Be2Cd2ZnHgS6 (space group Cm, monoclinic) (shear strain of +0.75% between the [100] and [010] directions) was studied in GW (G₀W₀@r2SCAN), where its calculated min. direct gap equals 2.507 eV.

CuAl (space group Pm-3m, cubic) (under biaxial strain of +0.8% in the (001) plane) was studied in hybrid DFT (HSE06), where its N(E) within ~0.2 eV of EF equals 0.292 states/eV per atom, its mean Fermi velocity ⟨vF⟩ equals 8.983 10⁵ m/s and its average in-plane normal stress (+ tensile, − compressive) equals 0.428 GPa.

Within DFT-PBEsol, TiTa2C2 (space group Immm, orthorhombic) (remark: without LO-TO splitting) is found to have a highest optical phonon frequency at Γ of 673 cm^-1.

Within MS1, MgCd3TeS2Se (space group Pm, monoclinic) is found to have a calculated band-gap energy of 1.40 eV.

Experiment gives GaAl2N3 (alloy, P63mc) a band gap of 4.87 eV (film, optical transmittance and reflectance). Within DSH, GaAl2N3 (space group Immm, orthorhombic) (under an applied pressure of 2 GPa) is found to have a calculated band-gap energy of 4.83 eV.

Lu2Se3 (space group R-3c, rhombohedral) was studied in B3PW91, where its calculated band-gap energy equals 3.31 eV.

Within DFT (LDA), In3Ga3N2P2As2 (space group P1, triclinic) is found to have a N(E) within ~0.4 eV of EF of 0.084 states/eV per atom.

GeSi3 (space group Cmcm) was studied in Hartree-Fock, where its calculated band-gap energy equals 6.27 eV.